Computed values

Au2InAlTe4 (space group I-4) by DFT-PBEsol → cell volume per atom 31.0 Å³ per atom
NiGe (space group P4/nmm), -3% biaxial strain in the (110) plane by DFT-PBEsol → calculated VBM–CBM gap 0.00 eV
K2NiF4-type ZrBa2O4 by PET-OMAD-S (machine-learned potential) → cell volume per atom 16.6 Å³ per atom [experiment: volume = 17.16 Å³/atom (diffraction)]
Rb2TeCl2Br4 (space group I4/m, no. 87) by vdW-DF-C09 (remark: without LO-TO splitting) → highest-frequency Γ mode without LO–TO splitting 265 1/cm
Ti2MnFeRu4 (space group I4/mmm) by DFT-PBEsol → magnetization M 0.83 μB/atom
potassium sodium titanium fluoride KNaTiF6 (space group P312, no. 149), under biaxial strain of +3% in the (10-10) plane, other dimensions fixed by G0W0+BSE → E_b^exc of the direct-exciton ground state 4.334 eV, lowest dipole-allowed exciton energy 6.685 eV, index of refraction at 589 nm (excitons included) 1.411
intermetallic IrAuCu2 (space group R3m, no. 160) by DFT-HSE06 → average DOS within approximately ±0.2 eV of the Fermi level 0.451 states/eV per atom, mean magnitude of the group velocity on the Fermi surface 6.161 10⁵ m/s
ZnAsS (space group Pmn21, no. 31) by r²SCAN+rVV10 → cell volume per atom 18.6 Å³ per atom
ordered AgCd0.5Zn1.5Al0.5Ga0.5S4 (space group P1, no. 1) by SevenNet-l3i5 (machine-learned potential) → θ_D from the mean sound velocity 270.5 K
SeAs2O6F2 (space group P-3, no. 147) by BEEF-vdW → formation energy -1.11 eV per atom
CaY2SnN (space group P4/mmm) by PET-MAD-S 1.6 (machine-learned potential) → formation energy -1.22 eV per atom
intermetallic Ca2CuNiIn4 (space group Amm2, no. 38) by DFT-PBEsol → bulk modulus B 63 GPa
intermetallic Mg2MnHf3Ir6 (space group Immm, no. 71) by DFT-HSE06 → average DOS within approximately ±0.4 eV of the Fermi level 0.100 states/eV per atom, degree of spin polarisation around E_F 43.46 %, maximum site-projected spin moment 4.381 μ_B
lanthanum palladium oxide La2Pd2O5 (space group P42/m, no. 84), under +1.5% shear between [001] and [110] by DFT-r2SCAN → mean NN distance 2.144 Å, shortest O–neighbor distance in the first coordination shell 2.029 Å, maximum first-shell bond length around oxygen 2.375 Å
intermetallic BaAg2GaSn (space group Imm2, no. 44) by HSEsol → calculated VBM–CBM gap 0.00 eV
In4Ga2P3As3 (space group P3m1), at 4 GPa by PET-OMat-S (machine-learned potential) (remark: without LO-TO splitting) → highest-frequency Γ mode without LO–TO splitting 366 1/cm
ordered In0.2Al0.8As0.4Sb0.6 (space group Cm, no. 8) by DFT-PBEsol (remark: doubtful) → ε_s 14.2
Li2Te (space group P63/mmc) by DFT-PBEsol (remark: without LO-TO splitting) → highest-frequency Γ mode without LO–TO splitting 482 1/cm
intermetallic Sm2ZnIn (space group P4/mmm, no. 123) by PET-OMat-S (machine-learned potential) → formation energy -0.42 eV per atom
HfNbSi2C4 (space group P3m1), -2.25% biaxial strain in the (0001) plane by DFT-PBEsol (remark: without LO-TO splitting) → highest-frequency Γ mode without LO–TO splitting 817 1/cm
potassium silver oxide KAgO2 (space group C2/c, no. 15) by DFT-HSE06 (remark: without LO-TO splitting) → highest-frequency Γ mode without LO–TO splitting 616 1/cm
MgGa2GeN4 (space group I-42m), -1% uniaxial strain along [001] by DFT-HSE06 → lattice parameter along the a axis 4.589 Å, unit-cell edge length c 8.720 Å, D_calc 5.288 g/cc, mean NN distance 1.908 Å, shortest Mg–neighbor distance in the first coordination shell 2.060 Å, maximum first-shell bond length around magnesium 2.060 Å
HgCu2GeSe2Te2 (space group Fmm2, no. 42), +1.6% biaxial strain parallel to (010) by vdW-DF3-opt2 → average DOS within approximately ±0.2 eV of the Fermi level 0.131 states/eV per atom
MgRh2Al (space group P4/mmm) by DFT-PBEsol → bulk modulus B 172 GPa